DFT results

We ran r²SCAN+rVV10 on Zn/O co-doped GaN (8.33% Zn on metal sites, 8.33% O on anion sites) constrained to the flat-layered hexagonal geometry (0 GPa, Ga44Zn4N44O4 quasirandom supercell, single configuration) (remark: not checked against measurements) and found that its lattice constant a is 3.308 Å and its lattice constant c is 4.700 Å. Measurements on Pt3Zn (Pm-3m) find a = 3.89 Å (L1_2, stable below about 800 C). When L12 Pt3Zn (Pm-3m) is calculated with RPBE, the lattice constant a is 3.955 Å. We ran r²SCAN+rVV10 on layered hexagonal (held flat) GaN with Ca on 12.5% of the cation sites and Si on 12.5% of the cation sites (stress-free, one quasi-random Ga36Ca6Si6N48 cell) (remark: not checked against measurements) and found that its lattice constant a is 3.379 Å and its lattice constant c is 4.589 Å. When LuPd (Pm-3m) is measured, a = 3.422 Å (diffraction). When CsCl-type LuPd (Pm-3m, no. 221) is calculated with GGA-PBEsol, the lattice constant a is 3.3896 Å. When ZrO2:(Y,Ta) in the polar Pca2₁ phase, on 3.12% and 3.12% of cation sites respectively (0 GPa, Zr30YTaO64 quasirandom supercell, single configuration) is calculated with LDA (remark: not checked against measurements), the lattice constant a is 5.216 Å, the lattice constant b is 5.020 Å and the lattice constant c is 5.035 Å. When wurtzite-type GaN containing Si at 6.25% of cation sites and charge-balancing cation vacancies at 2.08% of cation sites (0 GPa, Ga44Si3N48 quasirandom supercell, single configuration) is calculated with LDA (remark: not checked against measurements), the lattice constant a is 3.138 Å and the lattice constant c is 5.121 Å. We ran r²SCAN+rVV10 on wurtzite ZnO with Ca on 25% of the cation sites ((0001) film at +1% biaxial strain, one quasi-random Zn36Ca12O48 cell) (remark: not checked against measurements) and found that its lattice constant a is 3.404 Å and its lattice constant c is 5.125 Å. We ran HSE on wurtzite-structure ZnO with 8.33% of its cation sites occupied by Be (0 GPa, Zn44Be4O48 quasirandom supercell, single configuration) (remark: not checked against measurements) and found that its lattice constant a is 3.200 Å and its lattice constant c is 5.144 Å. When polar orthorhombic (Pca21) ZrO2 with La on 6.25% of the cation sites and compensating vacancies on 1.56% of the O sites ((001) epitaxial film, -2% biaxial strain, alloy modeled by one Zr30La2O63 SQS) is calculated with r²SCAN (remark: not checked against measurements), the lattice constant a is 5.211 Å, the lattice constant b is 4.997 Å and the lattice constant c is 5.213 Å. In experiments on Hf5Ge3 (P63/mcm), a = 7.88, c = 5.53 Å (hexagonal). When Hf5Ge3 (P63/mcm) is calculated with r²SCAN, the lattice constant a is 7.958 Å and the lattice constant c is 5.530 Å. We ran LDA on wurtzite Al0.67Sc0.33N with Y on 2.08% of the cation sites (stress-free, one quasi-random Al31Sc16YN48 cell) (remark: not checked against measurements) and found that its lattice constant a is 3.262 Å and its lattice constant c is 4.920 Å. When wurtzite-structure AlN with 16.7% of its cation sites occupied by In ((0001) epitaxial film, -1% biaxial strain, alloy modeled by one Al40In8N48 SQS) is calculated with LDA (remark: not checked against measurements), the lattice constant a is 3.122 Å and the lattice constant c is 5.104 Å. Experiment gives YSn3 (Pm-3m) a = 4.667 Å (experimental value quoted from Kawashima et al.). When AuCu3-type YSn3 (Pm-3m) is calculated with r²SCAN, the lattice constant a is 4.6965 Å. We ran r²SCAN+rVV10 on defective WZ GaN ([V_cation] = 4.17% of cation sites, [V_N] = 4.17% of N sites, mutually compensating) (fully relaxed Ga46N46 supercell) and found that its lattice constant a is 3.188 Å and its lattice constant c is 5.198 Å. When zinc- and hafnium-codoped wurtzite Al0.75Sc0.25N, with 8.33% and 8.33% of cation sites occupied, respectively (0 GPa, Al28Sc12Hf4Zn4N48 quasirandom supercell, single configuration) is calculated with r²SCAN (remark: not checked against measurements), the lattice constant a is 3.286 Å and the lattice constant c is 5.034 Å. We ran LDA on polar orthorhombic (Pca21) HfO2 with Ce on 3.12% of the cation sites (stress-free, one quasi-random Hf31CeO64 cell) and found that its lattice constant a is 5.191 Å, its lattice constant b is 4.992 Å and its lattice constant c is 5.012 Å. We ran r²SCAN on B3-type Al0.67Sc0.33N with Ga at 8.33% cation-site occupancy (0 GPa, Al28Sc16Ga4N48 quasirandom supercell, single configuration) and found that its lattice constant a is 4.548 Å. We ran r²SCAN+rVV10 on a 180° domain wall on the (010) plane of Pca2_1 Hf0.750Ce0.250O2 (tetragonal distortion pattern reversed across the wall, polar layers aligned, Pbca-like at the wall, single random configuration of 168 sites) and found that its lattice constant a (of a single domain) is 5.308 Å, its lattice constant b (of a single domain) is 5.129 Å and its lattice constant c (of a single domain) is 5.170 Å. We ran GGA-PBEsol on TiO2:Mg (rutile, 2 Mg_Ti + 2 V_O in 8 f.u.) (most stable configuration found, cell and ions fully relaxed, P1 symmetry, ideal rutile axes (a ≤ b)) (remark: not checked against measurements; the rutile cell is probably only metastable) and found that its lattice constant a is 4.577 Å, its lattice constant b is 4.649 Å, its lattice constant c is 3.038 Å, its volume per formula unit is 32.30 Å³ and its largest deviation of a cell angle from 90° is 1.4 degrees. When B-alloyed AlN in the layered hexagonal phase (layers held flat, 25% B on cation sites, ordered in full columns along c) (fully relaxed Al36B12N48 supercell) is calculated with r²SCAN+rVV10 (remark: not checked against measurements), the lattice constant a is 3.062 Å and the lattice constant c is 4.461 Å. When polar orthorhombic (Pca21) HfO2 with Si on 6.25% of the cation sites and Ce on 6.25% of the cation sites (stress-free, one quasi-random Hf28Si2Ce2O64 cell) is calculated with LDA (remark: not checked against measurements), the lattice constant a is 5.219 Å, the lattice constant b is 4.998 Å and the lattice constant c is 5.006 Å. When B1-phase GaN with Mg occupying 33.3% and Nb occupying 16.7% of cation sites (0 GPa, Ga24Mg16Nb8N48 quasirandom supercell, single configuration) is calculated with GGA-PBEsol (remark: not checked against measurements), the lattice constant a is 4.307 Å. We ran r²SCAN+rVV10 on perovskite-phase CaTiO3 with Sn occupying 4 of the Ti sites in 8 formula units (P1, one SQS, σij = 0, pseudocubic frame with a ≤ b ≤ c) (remark: not checked against measurements) and found that its lattice constant a is 3.866 Å, its lattice constant b is 3.889 Å, its lattice constant c is 3.890 Å, its volume per formula unit is 58.45 Å³, its mean bond angle at the anions that join octahedra is 149.8 degrees and its largest deviation of a cell angle from 90° is 1.5 degrees. We ran r²SCAN on polar orthorhombic Hf0.5Zr0.5O2 with Si substituting for 6.25% of the cations ((111) epitaxial film, -2% biaxial strain, alloy modeled by one Hf15Zr15Si2O64 SQS) (remark: not checked against measurements) and found that its lattice constant a is 5.291 Å, its lattice constant b is 4.985 Å and its lattice constant c is 5.028 Å.